Computed values

r2SCAN meta-GGA run on δ′-niobium(III) nitride [P6_3/mmc], B on the N site, 1 in 18 finished: substitution energy = 1.97 eV
HSE06 hybrid DFT run on In4GaAs5 [Cm], neutral In-on-As antisite (site 3 of 5), 30-atom cell finished: calculated energy of the lowest unoccupied state relative to the highest occupied state = 0.000 eV
r2SCAN+D3(BJ) run on Hf3SnSe8 [P2/m], sheet, 2 layers finished: cleavage energy = 0.34 J/m^2
DFT-LDA run on Sc2CoSi2 [C2/m], neutral Sc monovacancy (10-fold site), 30-atom cell finished: density of states N(E) averaged over approximately EF ± 0.4 eV = 0.702 states/eV per atom
r2SCAN meta-GGA run on NaAuSe2 [P21/c] finished: average volume per atom = 24.3 A^3/atom [expt.: volume = 23.74 Å³/atom (diffraction)]
r2SCAN meta-GGA run on FeP4 [C2221], (110) surface, 8.9 Å film finished: calculated Eg = 0.86 eV [expt.: bulk FeP4 (monoclinic, P21/c): band gap = 0.32 eV (300 K, thermal gap, twice the resistivity activation energy, resistivity vs temperature)]
DFT (PBEsol) run on NbCrSi(10-10) slab [P-62m], 22.8 Å film finished: specific surface energy = 3.12 J/m^2
DFT-LDA run on CsKTeSe [P3m1] finished: average volume per atom = 39.7 A^3/atom
rMS-RPBEl run on wadsleyite (Mg2SiO4) [Imma], Ag substituting for Si, 1 in 8 finished: cell spin magnetic moment = 3 Bohr magnetons, highest spin moment of any atom = 0.755 Bohr magnetons
MACE-MPA-0 (machine-learned potential) run on PdAuSn [I4mm] finished: bulk modulus K = 98 GPa
r2SCAN meta-GGA run on Ba2MgSbO6 [Fm-3m], neutral native Sb interstitial, 30-atom cell finished: greatest distance moved by any host atom = 1.850 angstrom
HSE06 hybrid DFT run on Fr5HF4(001) slab [I4/m], 6.1 Å film finished: EA = 0.60 eV
DFT (PBEsol) run on SnSeTe [C2] finished: theoretical density = 5.859 g/cc, average nearest-neighbor distance = 2.667 angstrom, cell parameter a = 13.16 angstrom, b lattice parameter = 6.274 angstrom, c lattice constant = 4.725 angstrom, lattice angle β of the conventional cell = 109.0 deg
r2SCAN meta-GGA run on tricobalt boride(100) slab [Pnma], 5.1 Å film finished: calculated Eg = 0.00 eV [expt.: bulk Co3B (Pnma): band gap = 0 eV (a metal, no gap)]
HSE06 hybrid DFT run on Ca2PtGe2 [C2/m], neutral Pt-on-Ge antisite (9-fold site), 30-atom cell, from the pure elements (remark: doubtful: it includes the strain energy of another functional's geometry) finished: ΔEf = -0.13 eV
DFT-LDA run on La6BiSb3Te2 [P-1], neutral La monovacancy (next to 3 Sb and 3 Te), 36-atom cell finished: density of states N(E) averaged over approximately EF ± 0.4 eV = 0.275 states/eV per atom
DFT (PBEsol) run on SrPtTeO6(11-20) slab [P312], 7.9 Å film finished: ionization potential (IP) = 5.85 eV
SOGGA run on Co3N [P6322], Ge substituting for Co, 1 in 18 (remark: doubtful: it includes the strain energy of another functional's geometry) finished: substitution energy = 1.19 eV
DFT (PBEsol) run on Ba2ZnSi3 [Fmmm], neutral Si monovacancy (site 2 of 2), 24-atom cell, from the pure elements finished: ΔEf = 2.03 eV
HSE06 hybrid DFT run on Sc2SbS [R-3m], O on the S site, 1 in 7 finished: density of states N(E) averaged over approximately EF ± 0.4 eV = 0.352 states/eV per atom
HSE06 hybrid DFT run on Hf4CoP [P4/mcc] (remark: doubtful: it includes the strain energy of another functional's geometry) finished: formation energy per atom = -0.54 eV/atom
WC run on CoRhNi4Si6 [I4/mmm] finished: reflectance at 589 nm = 52.59 %, optical constant n at 589 nm = 2.594, extinction coefficient at 589 nm = 2.995, optical constant n at 193 nm = 2.740, extinction coefficient at 193 nm = 3.490
DFT-LDA run on ordered Mg0.5Zn0.5Zr2 [P4/mmm] (remark: doubtful: it includes the strain energy of another functional's geometry) finished: formation energy per atom = -0.09 eV/atom
DFT (PBEsol) run on Cd5Hg3S4Se4 [R3m], neutral native Hg interstitial, 48-atom cell finished: greatest distance moved by any host atom = 0.608 angstrom
r2SCAN+SOC run on CsCl-type ruthenium monoaluminide, vanadium on the Ru site, 1 in 16 finished: density of states N(E) averaged over approximately EF ± 0.4 eV = 0.615 states/eV per atom
HSE06 hybrid DFT run on SnGe4Si9 [R3m], neutral Ge-on-Si antisite (site 8 of 9), 42-atom cell finished: density of states N(E) averaged over approximately EF ± 0.4 eV = 0.045 states/eV per atom
HSE12 run on argentous fluoride(10-10) slab [P6_3/mmc], 7.9 Å film finished: ionization potential (IP) = 6.52 eV
HSE12s+SOC run on CsBiN(010) slab [C2/m], 8.1 Å film finished: density of states N(E) averaged over approximately EF ± 0.2 eV = 0.500 states/eV per atom
r2SCAN meta-GGA run on magnesium metagermanate ilmenite, C on the Ge site, 1 in 8 finished: cell parameter a = 4.942 angstrom, c lattice constant = 13.86 angstrom, average distance from the impurity site to the 6 nearest atoms = 2.081 angstrom, atomic volume change ΔΩ/Ω0 = 0.793 %
HSE06 hybrid DFT run on In3Ga2Al3As8 [Cm], neutral Al-on-In antisite (site 2 of 3), 48-atom cell, from the pure elements (remark: doubtful: it includes the strain energy of another functional's geometry) finished: ΔEf = -0.70 eV
r2SCAN+rVV10 run on MgSc3S [Pm-3m] finished: formation energy per atom = -0.82 eV/atom
optB86b-vdW run on GaTeSiAs [P3m1], two-dimensional (2D) nanosheet, 4 layers (remark: doubtful) finished: EA = 5.10 eV